With DFT-PBEsol, we obtain for rh-In₂O₃ a lattice constant a of 5.518 Å, a lattice constant c of 14.55 Å, a density of 7.210 g/cm³ and a mean distance to the nearest neighbour of 2.133 Å. Experiment gives In2O3 (R-3c) a = 5.487, c = 14.51 Å (α, corundum) and a density of 7.311 g/cm³ (hexagonal).

Calculations on AlIn₂ScN₄ [No. 111] with MACE-MPA-0+D3(BJ) (machine-learned potential) yield a shear modulus (Hill average) of 49.48 GPa, a Young's modulus (Hill average) of 132.2 GPa, an elastic constant C11 of 183.8 GPa, an elastic constant C12 of 115.6 GPa, an elastic constant C13 of 113.5 GPa and an elastic constant C33 of 159.1 GPa.

With DFT-r2SCAN, we obtain for Ti4S3Se5 [P3m1] a density of states within about 0.4 eV of the Fermi level of 0.221 states/eV per atom.

Calculations on Re₄S₅Se₃ [No. 6] with vdW-DF-cx yield a theoretical band gap of 0.00 eV.

With DFT-PBE, we obtain for NiIrGeSi [No. 31] a formation energy of -0.42 eV/atom.

Calculations on Nb₂CN [No. 38] with PET-OMAD-S (machine-learned potential) yield a formation energy of -0.93 eV/atom.

Calculations on Zr₅C₂N₃ [No. 166] with DFT-r2SCAN yield a volume of 12.5 Å³/atom.

With r2SCAN+rVV10, we obtain for TiS₂ [No. 164] (+2.4% biaxial strain in the (0001) plane) a lowest optical phonon at the zone centre (negative if imaginary) of 133.0 cm⁻¹.

With WC, we obtain for WMoO6 [P21/m] (+3% biaxial strain in the (001) plane, other dimensions held) a theoretical smallest direct gap of 2.350 eV.

With SevenNet-0 (machine-learned potential), we obtain for a freestanding sheet of In₄Te₂SeS a formation energy of -0.41 eV/atom.

Calculations on Zn₆S₂Se₃Te [No. 8] (-1.2% uniaxial strain along [010]) with Stillinger-Weber (force field) yield an energy relative to the unstrained cell of 0.980 meV/atom and a uniaxial stress, positive in tension of -1.167 GPa.

With SevenNet-l3i5 (machine-learned potential), we obtain for HfHgCu₂S₄ [No. 121] a shear modulus (Hill average) of 14.49 GPa, a Young's modulus (Hill average) of 40.26 GPa, an elastic constant C11 of 69.41 GPa, an elastic constant C12 of 58.78 GPa, an elastic constant C13 of 53.84 GPa and an elastic constant C33 of 75.08 GPa.

With DFT-PBE, we obtain for BaCaHf2O6 [P4/mmm] a formation energy of -3.30 eV/atom.

Calculations on wurtzite CdSe (+1.5% uniaxial strain along [0001]) with DFT-PBEsol yield a mean transverse strain of -0.471 %.

With PBE0, we obtain for NiAs-type MnSe [P63/mmc] (-2% biaxial strain in the (0001) plane) a magnetic moment of 0.00 μB/atom.

Calculations on AlInN₂ [No. 31] (+3% biaxial strain in the (001) plane) with DFT-PBEsol yield a theoretical band gap of 0.91 eV. When Al0.5In0.5N (alloy, wurtzite, P63mc) is measured, the optical gap is 2.56 eV (film, sputtered on sapphire, degenerate n-type 10^20-10^21 cm-3, Burstein-Moss shifted).

Calculations on Zn₄Te₃S [No. 8] with CHGNet 0.3.0 (machine-learned potential) yield a volume of 27.5 Å³/atom.

Calculations on chalcopyrite GaInP₂ (+3% biaxial strain in the (001) plane) with PET-OMAD-S (machine-learned potential) yield an energy relative to the unstrained cell of 11.59 meV/atom and a mean in-plane stress, positive in tension of 2.666 GPa.

With DFT-PBEsol, we obtain for VInCa₂O₆ [No. 123] a volume of 12.3 Å³/atom.

With DFT-PBEsol, we obtain for Sn₂K₂Se₅ [No. 15] (at 4.5 GPa) an electron effective mass of 0.39 m_e.

With DFT-PBEsol, we obtain for wurtzite InP a density of 4.781 g/cm³, a mean distance to the nearest neighbour of 2.541 Å, a lattice constant a of 4.146 Å, a lattice constant c of 6.804 Å and a mean distance from the P site to its 4 nearest neighbours of 2.543 Å. Experimentally, InP (P63mc) has a = 4.142, c = 6.801 Å (nanostructure, X-ray diffraction). Experimentally, InP (zincblende, F-43m) has a density of 4.8 g/cm³.

With DFT-PBE, we obtain for orthorhombic NiGe [No. 62] (+2% uniaxial strain along [010]) a longest distance from Ni to its first shell of neighbours of 2.840 Å and a mean transverse strain of -0.731 %.

With DFT-HSE06, we obtain for Ge2V2Te5 [P-3m1] (on the lattice of Ge2Sb2Te5) a largest spin moment on one atom of 2.464 μB.

Calculations on ZnMg₃O₄ [No. 221] with r2SCAN+rVV10 yield a theoretical band gap of 3.06 eV.